## rhombohedral GaInO$_3$ in R$\bar{3}$
DFT-PBE results
calculated band-gap energy: 1.45 eV
expt.: GaInO3 (β-Ga2O3 type, C2/m): band gap 3.3 eV (approximate)

## monoclinic BLiO$_2$ in P2$_1$/c, -1.5% biaxial (001) strain at constant perpendicular cell length
HSE06@PBE results
calculated band-gap energy: 7.61 eV
expt.: unstrained BLiO2 (P21/c): optical gap 7.56 eV (vacuum-UV transmission cutoff)

## L12 Al$_3$Li, strained +2.25% in shear between [001] and [110]
DFT-PBE results
calculated band-gap energy: 0.00 eV

## tetragonal HfO$_4$Sn in I4$_1$/a, in the SnGeO$_4$ lattice
GW (G0W0 from PBE) results
calculated band-gap energy: 5.21 eV